orthorhombic Co3Ni2Cu3Al8 (space group Pmm2, #25) (P = 5 GPa) was studied in LDA, where its computed E_gap equals 0.0 eV.
cubic Cs2AgGaBr6 (space group Fm-3m, #225) (with the lattice vectors of Cs2AgInBr6) was studied in HSEsol, where its computed E_gap equals 1.1 eV.
cubic TlSrLaWO6 (space group F-43m, #216) was studied in PBE, where its computed E_gap equals 2.3 eV.
monoclinic ZrWO5 (space group Pm, #6) was studied in HSE06@PBE, where its computed E_gap equals 2.4 eV.
Within HSE06@PBE, sibirskite (CaHBO3) (-2% biaxial strain parallel to (001)) is found to have a computed E_gap of 6.8 eV.
Within PBEsol, cubic SrSnO3 (space group Pm-3m, #221) is found to have a computed E_gap of 1.3 eV. When SrSnO3 (perovskite, Pnma) is measured, the optical gap is 4.06 eV.
orthorhombic In3PAs2 (space group Pmm2, #25) (-1% biaxial strain parallel to (001)) was studied in HSE06, where its computed E_gap equals 0.7 eV. Experiment gives unstrained In3PAs2 (alloy, F-43m) a band gap of 0.7 eV (0 K, transmission edge and photoluminescence).
Within PBE, tetragonal Mg7V (space group I4/mmm, #139) (under biaxial strain of +2.4% in the (110) plane, other dimensions fixed) is found to have a computed E_gap of 0.0 eV.
Within LAK, monoclinic Pb4GeSn3 (space group P2, #3) is found to have a computed E_gap of 0.0 eV.
Within PBE, monoclinic ZnCdO2 (space group Cm, #8) (-1% biaxial strain parallel to (010)) (remark: doubtful: the gap is so narrow that the bands may be crossed or inverted) is found to have a computed E_gap of 0.1 eV.
PdNi2 (space group Immm) (+2% biaxial strain in the (010) plane) was studied in PBEsol, where its computed E_gap equals 0.0 eV.
Within TPSS, ZrMoSi (space group P-62m) (on the lattice of ZrRuSi) is found to have a computed E_gap of 0.0 eV.
trigonal GaAlAs2 (space group P3m1, #156) was studied in GW (G0W0 from PBE), where its computed E_gap equals 1.8 eV.
cubic NaBaZrBiO6 (space group F-43m, #216) was studied in PBE+U, where its computed E_gap equals 1.4 eV.
Within PBE, ε-Ag3Sn (space group Pmmn, #59) (ε = +2.25% along [100], all other strain components zero) is found to have a computed E_gap of 0.0 eV. As measured, unstrained Ag3Sn (Pmmn) has a band gap of 0 eV (a metal, no gap).
Within HSE06@PBE, In2Ga2SSe3 (space group P3m1) (-1.2% biaxial strain in the (0001) plane) is found to have a computed E_gap of 1.5 eV.